At the GGA-PBE level, a sheet of SnO (remark: without LO-TO splitting) shows a maximum zone-center phonon frequency (no LO-TO splitting) of 508 1/cm.
According to SevenNet-l3i5 (machine-learned potential), ZnTe (space group F-43m) (remark: without LO-TO splitting) has a maximum zone-center phonon frequency (no LO-TO splitting) of 169 1/cm. As measured, it has a highest zone-centre phonon of 177 cm⁻¹ (zinc blende, single crystal, 300 K, off-resonance Raman).
At the Tersoff (force field) level, Ge₃Si (space group P-3m1, No. 164) (remark: without LO-TO splitting) shows a maximum zone-center phonon frequency (no LO-TO splitting) of 429 1/cm.
At the r2SCAN+rVV10 level, Li₅Cl₄Br (space group I4/mmm, No. 139) (at 16 gigapascals) (remark: without LO-TO splitting) shows a maximum zone-center phonon frequency (no LO-TO splitting) of 488 1/cm. As measured, LiBr0.2Cl0.8 (alloy, Fm-3m) has a highest zone-centre phonon of 189 cm⁻¹ (film, 295 K, far-infrared transmission minimum).
At the r²SCAN level, Mg₄PBr₅ (space group P-62m, No. 189) (at the lattice parameters of Mg₄PCl₅) (remark: without LO-TO splitting) shows a maximum zone-center phonon frequency (no LO-TO splitting) of 440 1/cm.
At the GGA-PBEsol level, InScN₂ (space group R-3m, No. 166) (-2.4% biaxial strain parallel to (0001)) (remark: without LO-TO splitting) shows a maximum zone-center phonon frequency (no LO-TO splitting) of 610 1/cm.
According to PET-OMat-S (machine-learned potential), Al₂AsSb (space group P3m1, No. 156) (-1% biaxial strain parallel to (0001)) (remark: without LO-TO splitting) has a maximum zone-center phonon frequency (no LO-TO splitting) of 360 1/cm.
At the GGA-PBE level, PbHfBa₂O₆ (space group P4/mmm, No. 123) (+3% biaxial strain parallel to (001)) (remark: without LO-TO splitting) shows a maximum zone-center phonon frequency (no LO-TO splitting) of 696 1/cm.
According to GGA-PBEsol, NaIF₂ (space group R-3m, No. 166) (remark: without LO-TO splitting) has a maximum zone-center phonon frequency (no LO-TO splitting) of 482 1/cm.
According to MACE-MPA-0 (machine-learned potential), AgNiCo₂ (space group Pmm2, No. 25) (remark: without LO-TO splitting) has a maximum zone-center phonon frequency (no LO-TO splitting) of 241 1/cm.
At the GGA-PBE level, AuHf₂ (space group I4/mmm, No. 139) (remark: without LO-TO splitting) shows a maximum zone-center phonon frequency (no LO-TO splitting) of 167 1/cm.
At the PET-OMat-S (machine-learned potential) level, IrCoGeSi (space group Pmm2, No. 25) (remark: without LO-TO splitting) shows a maximum zone-center phonon frequency (no LO-TO splitting) of 327 1/cm.